First-principles data

Compound  Symmetry  Case  Method  Remark  Result  lab value
MgCdSeTe  R3m  at 1 GPa  MS0  -  calculated band gap 1.56 eV  -
GaSbO4  C2/m  -  PBEsol  -  lowest optical phonon at the zone centre (negative if imaginary) 102.8 cm⁻¹; mean electronic relative permittivity 4.209; long-wavelength refractive index (mean over directions) 2.051  -
rhombohedral In2Sb2S3Se3  R3m  biaxially strained by +2% in the (0001) plane  PET-OMat-S+D3(BJ) (machine-learned potential)  without LO-TO splitting  highest zone-center phonon frequency 252 cm-1  -
BiSeBr  P21/m  -  vdW-DF3-opt2  -  calculated band gap 1.03 eV  BiSeBr (Pnma): optical gap = 1.54 eV (light polarised E perpendicular to c)
FeSi-type ruthenium monosilicide  -  +0.5% axial strain in the [110] direction  GLLB-SC  -  calculated band gap 0.26 eV  unstrained RuSi (P213): band gap = 0.31 eV (activated resistivity)
hexagonal Sc2TiB6 (scandium titanium boride)  P6/mmm  -  TM  -  density of states within about 0.2 eV of the Fermi level 0.265 states/eV per atom  -
SC16 gallium(III) arsenide  Pa-3  biaxially strained by +0.75% in the (111) plane  bond-order (force field)  -  lowest optical phonon at the zone centre (negative if imaginary) 28.02 cm⁻¹  -
LuCuOS  Cmme  -  r²SCAN+D3(BJ)  -  mean electron effective mass 0.60 m_e  -
tetragonal GeSi3  P-4m2  [100]–[001] shear strain: +4.5%  r2SCAN  -  mean distance to the nearest neighbour 2.351 Å; shortest distance from Ge to its first shell of neighbours 2.371 Å; longest distance from Ge to its first shell of neighbours 2.419 Å  -
trigonal TiW2Mo2C5 (titanium tungsten molybdenum carbide)  P3m1  -  HISS  -  net magnetic moment 0.05 μB/atom  -
orthorhombic Sr-Ni-Ag-Zn compound SrNiAgZn2  Cmcm  -  MACE-MPA-0 (machine-learned potential)  -  formation energy -0.18 eV/atom  -
orthorhombic MgLu2O4 (magnesium lutetium oxide)  Imma  -  vdW-DF-cx  -  calculated smallest direct gap 3.597 eV  -
tetragonal Cu-Au-Zn compound CuAu2Zn  I-4m2  -  PBEsol  -  volume 14.8 Å³/atom  -
orthorhombic Ca-Au compound Ca2Au  Cmce  -  PET-MAD-S 1.6 (machine-learned potential)  doubtful: it relaxed to a cell whose proportions differ from the given one's by over 8%  lowest optical phonon at the zone centre (negative if imaginary) -39.13 cm⁻¹  -
BaCaAs12  Pm  -  r2SCAN  -  density of states within about 0.4 eV of the Fermi level 0.292 states/eV per atom  -
Mg2Cd4S3Se3  P2/m  -  PBEsol  without LO-TO splitting  highest zone-center phonon frequency 287 cm-1  -
tetragonal hafnium zirconate  I-4m2  biaxially strained by -1.5% in the (001) plane  PBEsol  -  volume 13.8 Å³/atom  -
MgTe  Fm-3m  -  PET-MAD-S 1.6+D3(BJ) (machine-learned potential)  -  mean lattice thermal conductivity at 300 K 6.822 W/(m K); mean lattice thermal conductivity at 300 K with a single isotope of each element 6.928 W/(m K)  -
tetragonal BaPdGe3 (barium palladium germanide)  I4mm  -  MS0  -  volume 21.4 Å³/atom  -
Ru2CuAl  Fm-3m  -  PBEsol  -  formation energy -0.06 eV/atom  -
Be2Mg2Se3Te  R3m  +1% uniaxial strain along [1-100]  r2SCAN  without LO-TO splitting  highest zone-center phonon frequency 549 cm-1  -
orthorhombic Pb5Se4Te  Immm  -  rev-vdW-DF2  -  formation energy -0.58 eV/atom  -
NiAs-type NbS  P63/mmc  +2% uniaxial strain along [1-100]  r²SCAN+SOC  -  calculated band gap 0.00 eV  -
cubic RbBaSb (rubidium barium antimonide)  F-43m  -  HSE06  doubtful  hole mass (harmonic mean over directions) 1.065 m_e  -